Calculated properties

ordered Sn0.9375Si0.0625S2 (R-3m, rhombohedral) was studied in r²SCANh, where its cell volume per atom equals 23 Å3/atom. Within r²SCAN, Mo7MnCu16O32 (P1, triclinic) is found to have a cell volume per atom of 13 Å3/atom. Within r²SCAN, GaSm2Te (Cmcm, orthorhombic) is found to have a cell volume per atom of 28 Å3/atom. Heusler GaTiNi2 was studied in r²SCAN, where its cell volume per atom equals 12 Å3/atom. Measurements on it find a volume of 12.71 Å³/atom (diffraction). Within r²SCAN, Na2Sn(C2O4)2 (C2/c) is found to have a cell volume per atom of 13 Å3/atom. Experimentally, it has a volume of 12.73 Å³/atom (diffraction). Ba2Ir3O10 (C2/m) was studied in r²SCAN, where its cell volume per atom equals 13 Å3/atom. Mo24Ta24C24F (P2/m, monoclinic) (NM calculation) was studied in r²SCAN, where its cell volume per atom equals 13 Å3/atom. Sc3Ba4O10 (I4/mmm, tetragonal) was studied in r²SCAN, where its cell volume per atom equals 15 Å3/atom. Ba7VO16 (Cm, monoclinic) was studied in PBE0, where its cell volume per atom equals 16 Å3/atom. Within r²SCAN, Bi2Ba2O5 (P2_1/c, monoclinic) is found to have a cell volume per atom of 19 Å3/atom. Bi8GeSi7O28 (Cm, monoclinic) was studied in r²SCANh, where its cell volume per atom equals 14 Å3/atom. Within r²SCAN+U, FeLi2SiO4 (Pmn2_1, orthorhombic) is found to have a cell volume per atom of 10 Å3/atom. In the lab, FeLi2SiO4 (Pmn21) shows a volume of 10.44 Å³/atom (diffraction).